Calculated properties

## P-3m1 NiTe2(0001) on P4mm BaTiO3(100)
r²SCAN+rVV10 results
shortest distance across the interface: 3.08 angstrom
interface dipole Δ: -0.178 eV

## Cd2ZnS3 in Imm2
DFT-r2SCAN results
enthalpy of formation: -0.85 eV/atom

## EuRuSi2 in P2_1/m
DFT-r2SCAN results
highest magnetic moment on any atom: 6.67 μB
magnetisation μ0M: 0.00 T
magnitude of the spin polarization at the Fermi level: 0.00 %
energy by which FM order is favored over the best competing order: -22 meV per magnetic atom

## Fm-3m Ag(100) on P-3m1 Pr2O2Se(01-11)
r²SCAN+rVV10 results
shortest distance across the interface: 2.42 angstrom
interface dipole Δ: 1.02 eV

## Sn(100) on HfO2(210) (polar orthorhombic hafnia structure)
r²SCAN+rVV10 results
remark: this method failed a lab check: a work of adhesion's change between two substrates
work of interfacial separation per unit area: 0.750 J/m²
adhesion energy Wad (capped at twice the metal's surface energy): 0.748 J/m²
θc: 75.0 °

## Zn5Se4S in R3m
derived from HSE06 and from an estimate of the branch point (r²SCAN) results
shifted branch-point energy relative to the conduction band minimum: -0.951 eV

## B solute in Pt at 650 K
DFT-r2SCAN results
strongest segregation energy: -1.16 eV
volume change per solute atom: 9.26 Å^3

## Ti6Ge5 in Ibam
DFT-r2SCAN results
enthalpy of formation: -0.71 eV/atom
measured: formation enthalpy -771.1 kJ/mol (powder, 298 K, Knudsen effusion mass spectrometry)

## R32 Ni3S2(01-12) deposited on Cmcm KCuO2(010), coincidence cell 3
r²SCAN+rVV10 results
remark: this method failed a lab check: work of separation
interface separation energy: 0.822 J/m²

## Fm-3m Pt(111) deposited on Fd-3m NdPt2(111)
r²SCAN+rVV10 results
interface separation energy: 4.23 J/m²
shortest distance across the interface: 2.63 angstrom
interfacial contact potential: 2.21 eV

## F-43m AlSb(100) on I-4 ZnIn2Te4(100)
r²SCAN+rVV10 results
interface separation energy: 1.75 J/m²
shortest distance across the interface: 2.63 angstrom
interface dipole Δ: -0.0540 eV

## Al0.5625Ga0.4375As/GaAs on GaAs(001)
HSE06+SOC results
electron barrier from Al0.5625Ga0.4375As into GaAs: -0.324 eV
hole barrier from Al0.5625Ga0.4375As into GaAs: -0.328 eV
calculated bandgap of Al0.5625Ga0.4375As: 1.96 eV
calculated bandgap of GaAs: 1.30 eV

## WSSe on PtSe2
r²SCAN+rVV10 with HSE06 band edges results
remark: this method failed a lab check: barrier for holes
hole barrier from PtSe2 into WSSe: -0.563 eV

## CdGeN2 in Pna21
DD-r²SCANH with spin-orbit coupling results
calculated band gap: 2.56 eV

## Pm-3n V3Sn(100) deposited on P4_12_12 SiO2(001)
r²SCAN+rVV10 results
shortest distance across the interface: 2.00 angstrom

## Al2O3 with a HfSc metal gate
DFT-r2SCAN results
remark: a learned potential made the glass; this method failed a lab check: effective work function on HfO₂
EWF: 3.46 eV

## P4_2/m La2Pd2O5(110) deposited on Fd-3m ZnAl2O4(111)
r²SCAN+rVV10 results
shortest distance across the interface: 1.85 angstrom

## SrFI/WSTe vdW heterojunction
r²SCAN+rVV10 with HSE06 band edges results
electron barrier from WSTe into SrFI: 1.16 eV

## HfO2 with a ScTa metal gate
r²SCAN with HSE06 band edges results
remark: a learned potential made the glass; doubtful
ΦBp: 4.58 eV

## CoGa–Ge(111) interface
DFT-r2SCAN results
interfacial energy: 0.868 J/m²

## V4C in I4_1/amd
DFT-r2SCAN results
density ρ: 6.08 g/cm^3
E_compound − E_competing phases: 95 meV/atom
cohesive energy (E_coh): 5.51 eV/atom
DOS(EF): 0.51 per eV per atom

## R3m ZrCl2(0001) on P-3m1 ZrSe2(0001)
r²SCAN+rVV10 with HSE06 band edges results
hole barrier from ZrCl2 into ZrSe2: 0.514 eV
electron barrier from ZrSe2 into ZrCl2: 1.04 eV

## R3m BaTiO3(11-20) deposited on Pm-3m BaSnO3(100), coincidence cell 3
r²SCAN+rVV10 results
interface separation energy: 1.77 J/m²
shortest distance across the interface: 2.02 angstrom
interface dipole Δ: -0.0773 eV

## Pa-3 CoS2(100) deposited on P4/mmm TiAl(001)
r²SCAN+rVV10 results
interface separation energy: 4.23 J/m²
shortest distance across the interface: 2.33 angstrom
interfacial contact potential: 0.211 eV

## ZrNiGa in P-62m, partner: Cu(001)
r²SCAN+rVV10 results
interfacial adhesion work W_adh with Cu(001) at the r²SCAN+rVV10 level: 3.91 J/m²

## P2_1/m ZrSe3(101)/F-43m InP(100) heterostructure
r²SCAN+rVV10 with HSE06 band edges results
hole barrier from ZrSe3 into InP: 0.535 eV
electron barrier from InP into ZrSe3: 0.0996 eV

## Ni9SnSi2 in P4/mmm
DFT-r2SCAN results
remark: the magnetic order is undecided
highest magnetic moment on any atom: 0.12 μB
magnetisation μ0M: 0.04 T
magnitude of the spin polarization at the Fermi level: 52 %
energy by which FM order is favored over the best competing order: 1 meV per magnetic atom

## Fm-3m BaSe(100)/P4_2/mnm SnO2(110) heterostructure
r²SCAN+rVV10 with HSE06 band edges results
hole barrier from BaSe into SnO2: 2.95 eV
electron barrier from SnO2 into BaSe: 2.76 eV

## Mg2ZnSe2S in Cmc2_1, (1 1 0) facet
DFT-r2SCAN results
E_vac − E_VBM: 6.50 eV

## monolayer α-In2Se3 (tetrahedral In down) on In(001)
r²SCAN+rVV10 with HSE06 band edges results
remark: this method failed a lab check: a barrier's change between two contacts, against spectra
ΦBn: 0.129 eV
ΦBp: 1.41 eV

## Pm-3m SrMg(100) deposited on I4_1/amd Mo2N(001), coincidence cell 2
r²SCAN+rVV10 results
interface separation energy: 2.24 J/m²
shortest distance across the interface: 2.13 angstrom
interfacial contact potential: -0.292 eV

## C2/m BaBiO3(111)/P2_1/c As2Se3(010) heterostructure
r²SCAN+rVV10 with HSE06 band edges results
hole barrier from BaBiO3 into As2Se3: -0.149 eV
electron barrier from As2Se3 into BaBiO3: -1.53 eV